First-principles data

Crystal, Symmetry, System, Theory, Remark, Result, observed
Na2AuCuO4, Amm2, -, LDA+U, without LO-TO splitting, highest zone-center phonon frequency 645 cm-1, -
SiGe, "Cm, monoclinic", (001) in-plane biaxial strain of +2.4%, PBE0@PBE, -, calculated band gap 1.29 eV, "Si0.5Ge0.5 (alloy, amorphous): optical gap 1.43 eV (film, hydrogenated a-Si,Ge:H, about 50 at.% Ge, magnetron sputtered, Tauc plot)"
Sr2HfZrO6, "Pmma, orthorhombic", -, SevenNet-l3i5 (machine-learned potential), -, formation energy -3.32 eV/atom, -
SnBiSbTe4, -, nanosheet, r²SCAN, -, electron affinity 4.15 eV, -
CoGe, "Pm-3m, cubic", -, r²SCAN, -, net magnetic moment 0.44 μB/atom, -
Tl4V2O7, "P-3m1, trigonal", -, PBE+U, -, formation energy -1.83 eV/atom, -
epsilon-InSe, P-6m2, -, PET-OMat-S+D3(BJ) (machine-learned potential), -, shear modulus (Hill average) 14.98 GPa; Young's modulus (Hill average) 38.38 GPa; energy relative to the P63/mmc structure -0.03 meV/atom; Poisson's ratio (Hill average) 0.281, -
CdSnGe2O7, "C2, monoclinic", +1% uniaxial strain parallel to [100], PBEsol, -, "hole mass (harmonic mean over directions) 2.502 m_e; energy relative to the unstrained cell 0.451 meV/atom; uniaxial stress, positive in tension 1.229 GPa", -
SnSi7C8, "P3m1, trigonal", (0001) in-plane biaxial strain of -0.8%, HSE06@PBE, -, calculated smallest direct gap 3.392 eV, -
MnZnO3, "R32, rhombohedral", (0001) in-plane biaxial strain of +1.5%, PBEsol, doubtful, hole mass (harmonic mean over directions) 4.494 m_e, -
Bi2Te2Se, -, "nanosheet, both in-plane lattice constants changed by -0.75%", LDA, -, ionization energy 5.44 eV, -
SnSi3C2Ge2, "R3m, rhombohedral", -, r2SCAN+rVV10, -, density of states within about 0.2 eV of the Fermi level 0.218 states/eV per atom, -
ZrSi5N8, "R-3m, rhombohedral", -, PBEsol, -, density 4.420 g/cm³; mean distance to the nearest neighbour 1.844 Å; lattice constant a 5.641 Å; lattice constant c 14.05 Å; mean distance from the Zr site to its 6 nearest neighbours 2.090 Å, -
SnGeS2, "Cm, monoclinic", -, PET-OMat-S (machine-learned potential), -, lowest optical phonon at the zone centre (negative if imaginary) 74.13 cm⁻¹, -
Co9PtNi2, "P4/mmm, tetragonal", -, LDA, -, net magnetic moment 1.34 μB/atom, -
GeSi2N4, Imma, -1.6% biaxial strain in the (001) plane, PBE, -, calculated band gap 1.96 eV, -
Al3Cu2, "P-3m1, trigonal", -, r²SCAN, doubtful: it includes the strain energy of another functional's geometry, formation energy -0.19 eV/atom, -
VNb2TaC4, "R3m, rhombohedral", -, MACE-MPA-0 (machine-learned potential), -, shear modulus (Hill average) 186.6 GPa; Young's modulus (Hill average) 468.7 GPa; elastic constant C11 564.2 GPa; elastic constant C12 185.1 GPa; elastic constant C13 219.5 GPa; elastic constant C33 508.3 GPa, -
pyrite-type PtP2, -, -, PBEsol, -, Poisson's ratio (Hill average) 0.238; longitudinal speed of sound in a polycrystal 6.269 km/s; transverse speed of sound in a polycrystal 3.677 km/s; elastic Debye temperature 488.0 K, -
In2NP, "P-6m2, hexagonal", -, rVV10, doubtful, density of states within about 0.2 eV of the Fermi level 0.241 states/eV per atom, -
LaScO3, "P3m1, trigonal", 3 GPa, WC, -, volume 13.3 Å³/atom, LaScO3 (Pnma) at ambient pressure: volume 13.31 Å³/atom (diffraction)
AgCd, "Pm-3m, cubic", -, LDA, -, calculated band gap 0.00 eV, "band gap 0 eV (metallic, no gap)"
LuGaAl2O6, "R3, rhombohedral", -, MACE-MPA-0+D3(BJ) (machine-learned potential), -, lowest optical phonon at the zone centre (negative if imaginary) 158.5 cm⁻¹, -
NaNbO3, "Amm2, orthorhombic", -, PW91, -, volume 12.7 Å³/atom, NaNbO3 (Pbcm): volume 11.88 Å³/atom (diffraction)